First-principles data

[r2SCAN meta-GGA] orthorhombic AsCdNa [Pnma]: volume per atom = 22.7 A^3/atom [experiment: volume 22.71 Å³/atom (diffraction)]
[r2SCAN+rVV10] tetragonal Ag2KPS4 [I-42m]: volume per atom = 22.1 A^3/atom [experiment: volume 22.56 Å³/atom (diffraction)]
[HSE06 hybrid DFT] orthorhombic AuCsF4 [Immm]: volume per atom = 20.5 A^3/atom
[DFT (PBE)] cubic B12Gd [Fm-3m]: volume per atom = 8.1 A^3/atom
[r2SCAN meta-GGA] LiTiAl2 [I4/mmm]: volume per atom = 15.9 A^3/atom
[r2SCAN meta-GGA] tetragonal B2FeMn2 [P4/mbm]: volume per atom = 8.9 A^3/atom
[r2SCAN meta-GGA] RbBiP2O7 [P1]: volume per atom = 16.3 A^3/atom
[r2SCAN meta-GGA] orthorhombic Be3CaO4 [Ama2]: volume per atom = 9.6 A^3/atom
[r2SCAN meta-GGA] monoclinic Li4NiO6Te [C2/m]: volume per atom = 8.9 A^3/atom
[r2SCAN meta-GGA] orthorhombic BeGeTi [Pnma]: volume per atom = 13.0 A^3/atom
[r2SCAN+rVV10] rhombohedral Au3CsRb2Te3 [R-3c]: volume per atom = 36.7 A^3/atom
[DFT (PBE)] rhombohedral B2FeHfO6 [R-3]: volume per atom = 10.3 A^3/atom